DFT results

zirconium disilicide (ZrSi$_2$) (Cmcm, orthorhombic), (001) surface, 5.5 Å film
functional: PBEsol
work function: 4.31 eV
experimental value: ZrSi2 (Cmcm): work function = 3.9 eV

ZrMoN$_2$ (P$\bar{6}$m2, hexagonal), (11$\bar{2}$0) surface, 9.0 Å film
functional: rev-vdW-DF2
work function: 3.95 eV

PtRu2GaAl2 (Cmmm), (100) surface, 8.5 Å film
functional: r2SCAN+rVV10+SOC
work function: 4.91 eV

NbWTe4 (Cm), two-dimensional crystal, thickness of 3 layers
functional: vdW-DF-C09
work function: 5.12 eV

body-centered cubic molybdenum, (110) surface, 6.7 Å film
functional: LDA
work function: 4.64 eV
experimental value: work function = 4.95 eV ((110) face)

HfTiSi$_4$ (Amm2, orthorhombic), (010) surface, 5.4 Å film
functional: PBE
work function: 4.49 eV

copper(II) oxide (CuO) (P4$_2$/mmc, tetragonal), (101) surface, 5.0 Å film
functional: PBE+D3(BJ)
work function: 5.09 eV
experimental value: CuO (C2/c): work function = 5.34 eV (photoelectric threshold of semiconductor, surface possibly not fully clean)

MoRu (P$\bar{6}$m2, hexagonal), (11$\bar{2}$0) surface, 9.7 Å film
functional: PBEsol
work function: 3.96 eV

hcp Cu (P63/mmc), (0001) surface, 4.1 Å film
functional: PBEsol
work function: 4.85 eV
experimental value: Cu (Fm-3m): work function = 4.7 eV (approximate value, photoelectric)

lanthanum monoselenide (LaSe), (110) slab, about 8 Å thick, with Pb for the outermost La
functional: optB88-vdW
work function: 3.71 eV

hcp rhenium (P6$_3$/mmc, hexagonal), (11$\bar{2}$0) surface, 8.3 Å film
functional: r2SCAN+SOC
work function: 4.55 eV
experimental value: work function = 5.08 eV (single crystal, (11-20) face, clean surface, field emission)

Ru$_3$Ir (Imm2, orthorhombic), (100) surface, 6.7 Å film
functional: PBE
work function: 4.60 eV

magnesium metal (Mg) (R$\bar{3}$m, rhombohedral), (10$\bar{1}$1) surface, 11.0 Å film
functional: PBE
work function: 3.62 eV
experimental value: Mg (hcp, P63/mmc): work function = 3.66 eV

PbSi$_2$Ge$_3$ (Imm2, orthorhombic), (010) surface, 6.1 Å film
functional: AM05
work function: 4.61 eV

MnZn (Pm$\bar{3}$m, cubic), (110) surface, 8.3 Å film
functional: PBE
work function: 4.37 eV

Cu$_3$Sn, (0001) slab, about 9 Å thick, with Au for the outermost Sn
functional: LDA
work function: 5.18 eV

Ti3TeS2Se3, sheet
functional: r2SCAN
remark: doubtful
work function: 5.30 eV

Zn2Al3, (010) film, about 14 Å thick ({110} on the underlying cubic axes), with Sn for the outermost Al
functional: PBEsol+D3(BJ)
work function: 4.01 eV

hcp Ru (P63/mmc), (10-10) surface, 9.4 Å film
functional: PBE
work function: 4.73 eV
experimental value: work function = 4.6 eV (single crystal, (10-10) face, recommended from several methods)

CuNi$_3$I$_8$ (C2/m, monoclinic), isolated sheet, 1 layer
functional: LDA
work function: 5.35 eV

trigonal tellurium (P3$_1$21, trigonal), (0001) surface, 8.0 Å film
functional: r2SCAN
work function: 4.77 eV
experimental value: Te (P3121): work function = 4.7 eV (polycrystal, preferred literature value)

MoGeSi (I4mm, tetragonal), (110) surface, 4.6 Å film
functional: PBEsol
work function: 4.31 eV

In (P63/mmc), (10-10) surface, 11.6 Å film
functional: revPBE+D3(BJ)
work function: 3.70 eV
experimental value: In (I4/mmm): work function = 4.02 eV

triiron silicide (Fe$_3$Si) (Pm$\bar{3}$m, cubic), (111) surface, 6.2 Å film
functional: PBE
work function: 4.81 eV

Al (Fm-3m), (111) surface, 14.0 Å film
functional: PBE
work function: 4.01 eV
experimental value: work function = 4.3 eV (single crystal, (111) face)

Pt$_2$GeSi (Pmma, orthorhombic), (100) surface, 9.9 Å film
functional: PBE
work function: 4.76 eV

TiMoN (I$\bar{4}$m2, tetragonal), (100) surface, 8.5 Å film
functional: LDA
work function: 4.08 eV

iron sulfarsenide (FeAsS) (P2$_1$/c, monoclinic), (001) surface, 7.9 Å film
functional: PW91
remark: doubtful
work function: 4.80 eV

LiPd2Sn (Fm-3m), (110) surface, 9.0 Å film
functional: RPBE
work function: 4.11 eV

Sc2Ta2GaAs (F222), (110) surface, 9.1 Å film
functional: PBE
work function: 3.72 eV

TaTiSi$_4$ (F222, orthorhombic), (110) surface, 4.1 Å film
functional: PBE
work function: 4.24 eV

MoW$_5$ (Cmmm, orthorhombic), (010) surface, 6.7 Å film
functional: PBE
work function: 4.88 eV